Within r2SCAN meta-GGA, praseodymium palladium arsenide (Pr3Pd7As4) [#12] is found to have an ω_p,mid/ω_p,max (principal values) of 0.78, an integrated solar absorptance A_sol of an optically flat surface of 51 %, a visible light transmittance of a film 10 nm thick of 29 %, a LSPR quality factor −ε′/ε″ (λ = 633 nm) of 0.00, a reflectivity at 633 nm of 42 % and an absolute reflectance anisotropy between polarizations at 633 nm of 8 points.

perovskite-type PrRh3B(110) was studied in r2SCAN meta-GGA, where its vacuum work function equals 3.7 eV.

titanium oxide (Ti8O13) [#148] (start: r²SCAN) was studied in GW (G0W0@r2SCAN), where its calculated electronic band gap equals 0.5 eV.

sodalite-type Ca4Al6O13 was studied in r2SCAN meta-GGA, where its average volume per atom equals 15 Å³ per atom. In experiments on it, the volume is 15.12 Å³/atom (diffraction).

WO(PO4) [#33] was studied in r2SCAN+U, where its ρ_calc equals 4.99 g cm⁻³ and its decomposition energy (negative if stable) equals 6 meV atom⁻¹.

scandium germanide (Sc3Ge) [#86] was studied in G0W0@r2SCAN, where its G0W0 electron lifetime at 2 eV equals 2.8 fs, its G0W0 electron inelastic scattering length at 2 eV equals 0.3 nm, its G0W0 electron inelastic scattering length at 5 eV equals 0.117 nm, its hot-hole lifetime at 2 eV (G0W0) equals 3.3 fs and its hot-hole inelastic mean free path λ_h at 2 eV from one-shot GW equals 0.5 nm.

Within r2SCAN meta-GGA, GeSi7 [P-43m] is found to have an aa component of the lattice thermal conductivity tensor at room temperature (BTE with r2SCAN force constants) of 68.61 W/mK, a κ_L along b at room temperature (r2SCAN, phonon BTE) of 68.61 W/mK, a c-axis phonon thermal conductivity κ_ph at room temperature (Boltzmann transport equation, r²SCAN meta-GGA) of 68.61 W/mK, a thermal-conductivity-weighted median phonon mean free path at room temperature from r2SCAN BTE calculations of 334.4 nm, a mean κ_lat at room temperature with no phonon–isotope scattering (r2SCAN phonon BTE) of 76.44 W/mK and a four-phonon (4ph) share of scattering among the phonons responsible for heat transport at room temperature from the Peierls–Boltzmann equation in r2SCAN of 5.1 %.

Within r2SCAN meta-GGA, the (001) surface of Ra3Ga3N5 [C2/c] (remark: may be polar) is found to have a surface energy γ of 0.8 J/m^2.

nickel gallium chromium oxide (NiGaCrO4) [#91] was studied in r2SCAN+U, where its average volume per atom equals 10 Å³ per atom.

Within r2SCAN meta-GGA, chromium titanium vanadium selenide (CrTiVSe4) [#8] is found to have a formation energy from the elements of -1.1 eV atom⁻¹.

scandium tin oxide (Sc2Sn2O7) [#14] was studied in G0W0@r2SCAN (with r2SCAN's spin-orbit coupling added), where its calculated minimum direct band gap (G0W0+SOC) equals 4.80 eV and its calculated energy difference between the lowest direct and fundamental quasiparticle gaps (G₀W₀ including spin–orbit coupling) equals 0.00 eV.

Within PBE0, o-HfO2 [#29] is found to have a static k value of 20. Experiment gives HfO2 (orthorhombic ferroelectric, Pca21) a static permittivity of 30 (approximate value, polycrystalline film).

sodium copper titanium sulfide (NaCuTiS3) [#62] was studied in r2SCAN+rVV10, where its magnetic moment equals 0.0 μB per atom.

Within r2SCAN's bands fitted to HSE06's (with spin-orbit coupling), ternary skutterudite Rh2Ge3S3 [#148] is found to have a bandgap of the input band structure (HSE06 with SOC) of 1.13 eV.

neodymium zinc oxide (Nd3ZnO) [#63] was studied in r2SCAN meta-GGA, where its electrical resistivity at 300 K equals 91 μΩ·cm.

Within r2SCAN meta-GGA, hafnium vanadium silicide (HfVSi) [#129] is found to have a bulk modulus B_0 of 171 GPa.